DFT results

Rh3CoCu6Al2 in Cm
functional: r2SCAN+rVV10
magnetization M: 0.2 μ_B/atom

Mn₂IrCo₂CuAl₂ in Fmm2, no. 42
functional: r2SCAN meta-GGA
magnetization M: 1.2 μ_B/atom

L12-ordered CoPt₃
functional: AM05
magnetization M: 0.7 μ_B/atom
experimental value: saturation moment per atom = 0.7 μB

FeCo₄Ni₄ in I4/mmm, no. 139
functional: r2SCAN meta-GGA
magnetization M: 1.4 μ_B/atom